PBEsol run on tetragonal cadmium indate (P-42m) finished: volume = 17.4 Å3/atom [expt.: CdIn2O4 (Fd-3m): volume = 13.75 Å³/atom (diffraction)]
TM run on trigonal Al3 As1 N1 P1 (P3m1) finished: E_form = -0.45 eV per atom
PBEsol run on tetragonal Ga1 Ge1 Na1 O4 (I-4) finished: elastic stiffness constant C13 = 38.89 GPa, elastic stiffness constant C33 = 47.82 GPa, elastic stiffness constant C44 = 32.07 GPa, isotropic Poisson ratio (VRH) = 0.291, aggregate compressional wave velocity V_P = 4.548 km s⁻¹, aggregate shear-wave velocity V_S = 2.467 km s⁻¹
PBEsol run on tetragonal Nb3 Rh1 (P4/mmm) finished: electronic density of states near the Fermi level (within about 0.2 eV) = 0.877 states/eV per atom, ⟨v_F⟩ = 3.869 10⁵ m/s, shear modulus (VRH average) = 71.99 GPa, Young's modulus (Voigt–Reuss–Hill average) = 194.3 GPa, total-energy difference E − E_Pm-3n = 51.15 meV per atom, isotropic Poisson ratio (VRH) = 0.349
PBEsol run on rhombohedral C4 Nb2 Ta1 V1 (R-3m) finished: E_form = -0.59 eV per atom
PET-OMAD-S+D3(BJ) (machine-learned potential) run on rhombohedral zirconium disulfide (R-3m) finished: lowest optical-branch frequency at the BZ center (negative for an imaginary mode) = 27.79 cm^-1
HSE06 run on trigonal Mg2 Na2 O7 Si2 (P-31m) finished: calculated minimum vertical band gap = 5.861 eV
r2SCAN+rVV10 run on hexagonal Co1 Cu2 (P-62m) finished: electronic density of states near the Fermi level (within about 0.2 eV) = 1.219 states/eV per atom, spin polarization near the Fermi level = -73.23 %, maximum local spin moment = 1.821 Bohr magnetons
r²SCAN run on cubic Li1 Ru2 W1 (Fm-3m) finished: ρ(300 K) = 19.2 μΩ cm
LDA run on tetragonal Hf1 Ir1 Ru1 Si2 (I-4m2) finished: volume = 15.0 Å3/atom
PBEsol0 run on orthorhombic Ge1 O4 Si1 (Cmmm), shear strain of +4.5% between the [001] and [100] directions finished: calculated minimum vertical band gap = 5.933 eV
HSE06 run on InAl5N4As2 (R3) finished: calculated E_gap = 1.43 eV
PBEsol run on TaAu5 (C2/m), +3% biaxial strain in the (001) plane, other dimensions held finished: electronic density of states near the Fermi level (within about 0.2 eV) = 0.496 states/eV per atom, E_strain = 35.08 meV per atom, mean biaxial stress (tension positive) = 9.938 GPa
r²SCAN run on trigonal F6 Hg1 Rb1 Sc1 (P312), -2.4% strain applied along the [11-20] axis (remark: without LO-TO splitting) finished: highest-frequency Γ mode without LO–TO splitting = 479 cm^-1
r²SCAN run on rhombohedral Al1 As4 In3 (R3m) finished: volume = 27.0 Å3/atom
PET-OMat-S (machine-learned potential) run on CsMgSbBr6 (P312), at 6 GPa (remark: without LO-TO splitting) finished: highest-frequency Γ mode without LO–TO splitting = 287 cm^-1